DFT results

SnV [#198]
functional: HSE06
near-Fermi-level density of states (DOS, window half-width ≈ 0.2 eV): 0.432 states/eV per atom

ScGe [#63]
functional: BLYP
near-Fermi-level density of states (DOS, window half-width ≈ 0.2 eV): 0.566 states/eV per atom
avg. Fermi velocity vF: 4.031 10⁵ m/s

ZnNaCs₂F₆ [#225]
functional: r2SCAN+D3(BJ)
remark: doubtful: the average over energy may be far from the value at the Fermi level itself, and can even change the other way
near-Fermi-level density of states (DOS, window half-width ≈ 0.2 eV): 0.898 states/eV per atom

SnPdF₆ [#148], (0001) biaxial strain, ε = +1.5%
functional: vdW-DF-cx
near-Fermi-level density of states (DOS, window half-width ≈ 0.2 eV): 0.836 states/eV per atom

Ru₃LuB₂ [#191]
functional: r2SCAN+SOC
near-Fermi-level density of states (DOS, window half-width ≈ 0.2 eV): 0.597 states/eV per atom

NiIrBa₂ [#160]
functional: r2SCAN+rVV10
near-Fermi-level density of states (DOS, window half-width ≈ 0.2 eV): 0.530 states/eV per atom
avg. Fermi velocity vF: 2.826 10⁵ m/s
spin polarization near the Fermi level: 5.41 %
largest local magnetic moment (spin contribution): 0.080 μB

Ga₂Au₂LaSr [#164]
functional: PBEsol+SOC
near-Fermi-level density of states (DOS, window half-width ≈ 0.2 eV): 0.786 states/eV per atom

ordered In₀.₅Ga₀.₅Te [#123], under 1.5 GPa pressure
functional: MVS
remark: doubtful
near-Fermi-level density of states (DOS, window half-width ≈ 0.2 eV): 0.389 states/eV per atom
avg. Fermi velocity vF: 7.985 10⁵ m/s

Heusler LiAg2In [Fm-3m]
functional: LDA
near-Fermi-level density of states (DOS, window half-width ≈ 0.2 eV): 0.263 states/eV per atom
avg. Fermi velocity vF: 12.87 10⁵ m/s

Ni₆CuNb [#65], under 2 GPa pressure
functional: r²SCAN
near-Fermi-level density of states (DOS, window half-width ≈ 0.2 eV): 1.026 states/eV per atom

CuCeGe [#194], (0001) biaxial strain, ε = -1.6%
functional: AM05+SOC
near-Fermi-level density of states (DOS, window half-width ≈ 0.2 eV): 2.780 states/eV per atom
largest local magnetic moment (spin contribution): 0.619 μB
maximum absolute local orbital moment: 0.414 μB
experiment: unstrained CuCeGe (P63/mmc): ordered moment = 1.11 μB (for Ce, 1.5 K, neutron powder diffraction)

CdAuSn [F-43m], on the lattice of AgAuSn
functional: revTPSS
near-Fermi-level density of states (DOS, window half-width ≈ 0.2 eV): 0.290 states/eV per atom
avg. Fermi velocity vF: 11.75 10⁵ m/s